Computed values

Formula  Space group  Case  Functional  Remark  Result  lab value
cubic ordered In0.5Ga0.5  Pm-3m, cubic  -  rSCAN  -  density of states within about 0.2 eV of the Fermi level 0.394 states/eV per atom; mean Fermi velocity 15.11 10⁵ m/s  -
rock-salt InN  Fm-3m  +1.6% uniaxial strain along [001]  GGA-PBE  without LO-TO splitting  highest zone-center phonon 270 cm-1  InN (F-43m): highest zone-centre phonon 457 cm⁻¹ (film, Raman scattering)
monoclinic ordered Mg0.25Cd0.5Zn0.25S  Pm, monoclinic  biaxially strained by +1.2% in the (001) plane  LDA  -  hole mass (harmonic mean over directions) 0.431 m_e; energy relative to the unstrained cell 1.857 meV/atom; mean in-plane stress, positive in tension 1.123 GPa  -
hexagonal AuCd  P6_3/mmc, hexagonal  -  GGA-PBEsol  -  volume 21.7 Å³/atom  AuCd (Pm-3m): volume 18.30 Å³/atom (diffraction)
VSnS4  P3m1  -1.5% biaxial strain in the (0001) plane  PBE+D3(BJ)  -  largest spin moment on one atom 1.057 μB; energy relative to the unstrained cell 5.038 meV/atom; mean in-plane stress, positive in tension -2.639 GPa  -
tetragonal La2NiS4  I4/mmm, tetragonal  -  HSE  -  magnetic moment 0.10 μB/atom  -
hexagonal ZrMoS4  P-6m2, hexagonal  -  GFN1-xTB (tight binding)  doubtful: it relaxed to a cell whose proportions differ from the given one's by over 8%  shear modulus (Hill average) 20.22 GPa; Young's modulus (Hill average) 53.87 GPa; elastic constant C11 128.3 GPa; elastic constant C12 55.00 GPa; elastic constant C13 17.11 GPa  -
rhombohedral LiNbS3  R3c, rhombohedral  biaxially strained by +1.5% in the (0001) plane  GGA-PBE  doubtful: the result may have an error that comes from the set-up or the analysis  electron effective mass 0.56 m_e  -
InGa6As7  R3m  -  GGA-PBE  doubtful: it includes the strain energy of another functional's geometry  formation energy -0.31 eV/atom  -
K4ZrCO6  Imm2  -  GGA-PBEsol  -  volume 17.5 Å³/atom  -
cubic La3Tl  Pm-3m, cubic  biaxially strained by +1% in the (001) plane  GGA-PBEsol  -  density 8.338 g/cm³; mean distance to the nearest neighbour 3.511 Å; shortest distance from La to its first shell of neighbours 3.511 Å; longest distance from La to its first shell of neighbours 3.549 Å; strain normal to the (001) plane -1.175 %  -
monoclinic GaAlO3  -  +2.4% (010) biaxial strain, out-of-plane dimension fixed  HSE06@PBE  -  calculated smallest direct gap 4.472 eV  GaAlO3 (alloy, R-3c): band gap 6.45 eV (film, XPS energy-loss onset)
tetragonal In3Ga2AlAs6  P-4m2, tetragonal  -  PET-OMAD-S+D3(BJ) (machine-learned potential)  -  shear modulus (Hill average) 28.77 GPa; Young's modulus (Hill average) 75.02 GPa; elastic constant C11 110.2 GPa; elastic constant C12 29.35 GPa; elastic constant C13 51.36 GPa; elastic constant C33 89.72 GPa  -
monoclinic In2GaTe2S2  Pm, monoclinic  uniaxially strained by +2% along [100]  r²SCAN  -  density of states within about 0.4 eV of the Fermi level 0.245 states/eV per atom  -
orthorhombic Na2CdGeO4  Pmm2, orthorhombic  -  revPBE  -  formation energy -1.19 eV/atom  -
trigonal titanium dioxide  P3_121, trigonal  uniaxially strained by -0.5% along [11-20]  r²SCAN  -  calculated smallest direct gap 3.991 eV  unstrained TiO2 (anatase, I41/amd): smallest direct gap 3.5 eV